crystal & symmetry & system & measured & method & remark & result \\
\hline
GaBP₂ & #115 & - & - & PBE0 & - & computed energy gap 1.80 eV \\
fluorite-type lanthanum dihydride & - & - & - & LDA & - & lowest zone-center optical phonon frequency (negative if imaginary) 857.5 cm-1 \\
rock-salt niobium monocarbide & - & at a pressure of 7.5 GPa & NbC (Fm-3m) at ambient pressure: zone-centre TO phonon 17 THz (zone-centre optical mode, TO and LO not distinguished) & MEAM (force field) & without LO-TO splitting & highest phonon wavenumber at q = 0 (without LO–TO splitting) 535 cm-1 \\
ordered Mg₀.₅Zn₀.₅Se & #166 & -3.6% uniaxial strain parallel to [0001] & - & MACE-MPA-0 (machine-learned potential) & - & V/N 19.7 Å^3/atom \\
zinc-blende beryllium selenide & - & - & - & LDA & - & Poisson's ratio from the Hill-averaged bulk and shear moduli 0.226; longitudinal acoustic velocity (polycrystalline average) 5.986 km s⁻¹; transverse elastic wave velocity in the polycrystal 3.562 km s⁻¹; elastic Debye temperature θD 461.1 K \\
Al₂CaC₂ & #164 & - & - & TPSS & - & me* 0.38 m0 \\
zinc-blende ZnSe & - & - & volume 22.76 Å³/atom (diffraction) & PET-OMat-S (machine-learned potential) & - & V/N 23.6 Å^3/atom \\
ordered Ta₀.₅Nb₀.₅ & #221 & - & - & GGA-PBEsol & - & electronic density of states near the Fermi level (within about 0.4 eV) 1.326 states/eV per atom; highest Gamma-point phonon wavenumber of the calculated cell 197.7 cm-1; mixing energy relative to Nb and Ta in the Im-3m structure -1.277 meV per atom \\